DFT results

PBEsol gives BaSr<sub>2</sub>Sc<sub>3</sub>Sn<sub>3</sub>H<sub>3</sub> in R32 a theoretical band gap of 0.0 eV.

HSE06 predicts that NbTa<sub>2</sub>W<sub>3</sub> in P2/m has a theoretical band gap of 0.0 eV.

DD-r2SCANH gives InAlP<sub>2</sub> in P3m1 (at p = 1 GPa) a theoretical band gap of 2.3 eV. In the lab, In0.5Al0.5P (zincblende random alloy, F-43m) shows a smallest direct gap of 2.6 eV (film, low-temperature optical absorption).

PBEsol+DMFT predicts that TiNiSb in P4/nmm has a theoretical band gap of 0.0 eV.

r²SCAN gives SrMgAu<sub>2</sub>In<sub>2</sub> in P-3m1 a theoretical band gap of 0.0 eV.

rev-vdW-DF2 gives Te<sub>2</sub>P<sub>2</sub>Se in R-3m (cell parameters taken from Te<sub>2</sub>As<sub>2</sub>Se) (remark: doubtful: the gap is so narrow that the bands may be crossed or inverted) a theoretical band gap of 0.0 eV.

DD-RSH-CAM gives Cu<sub>2</sub>CdI<sub>4</sub> in P-42m a theoretical band gap of 3.5 eV.

HSE06 gives Zr2Se in P-3m1 a theoretical band gap of 0.0 eV.

LDA predicts that GaAl<sub>3</sub>N<sub>2</sub>P<sub>2</sub> in Pm (uniaxial strain ∥ [001]: +3%) has a theoretical band gap of 0.4 eV.

B3LYP predicts that MgZnSn<sub>2</sub>O<sub>6</sub> in Imm2 has a theoretical band gap of 2.8 eV.

HSE06 predicts that BaCaZn in I4mm has a theoretical band gap of 0.0 eV.

BEEF-vdW predicts that MnAlPb in I4mm (remark: doubtful: it relaxed to a cell whose proportions differ from the given one's by over 8%) has a theoretical band gap of 0.0 eV.

AK13 gives In<sub>7</sub>P<sub>5</sub>As<sub>2</sub> in R3m a theoretical band gap of 1.1 eV.

HSE06 gives CuScW2O8 in C2/c a theoretical band gap of 2.3 eV.

r²SCAN predicts that BaSrLa<sub>2</sub>Pt<sub>8</sub> in Immm (cell parameters taken from BaSrLa<sub>2</sub>Au<sub>8</sub>) has a theoretical band gap of 0.0 eV.

r²SCAN gives InGa4N5 in I-4m2 a theoretical band gap of 1.4 eV. In experiments on InGa4N5 (alloy, P63mc), the band gap is 2.66 eV (film, 45 nm, band-edge photoluminescence peak).

LDA+U+SOC gives Y<sub>2</sub>PdAg in P4/mmm a theoretical band gap of 0.0 eV.

HSE06 predicts that Ge<sub>4</sub>Si<sub>3</sub>C in Pm ((100) plane strained biaxially by -1.2%) has a theoretical band gap of 0.0 eV.

PBEsol gives stannite-type Cu2HgGeTe4 (lattice parameters set to Cu2HgSnTe4 values) a theoretical band gap of 0.0 eV.

r²SCAN predicts that cubic Mg<sub>2</sub>Si (+3% [001]/[110] shear strain) has a theoretical band gap of 0.3 eV. Experiment gives unstrained Mg2Si (Fm-3m) a band gap of 0.77 eV (extrapolated to 0 K).

HSE06 predicts that Sc<sub>3</sub>Ir<sub>2</sub>Ag in P4/mmm has a theoretical band gap of 0.0 eV.

HSE06 predicts that Ca<sub>4</sub>AsSbO in I4mm ((100) plane strained biaxially by -0.8%) has a theoretical band gap of 1.8 eV.

HSE06 gives Ba2YK5S6 in C2/m a theoretical band gap of 2.2 eV.

HSE06 predicts that SnCdTe2 in P3m1 (-1.5% biaxial strain in the (0001) plane) has a theoretical band gap of 0.5 eV.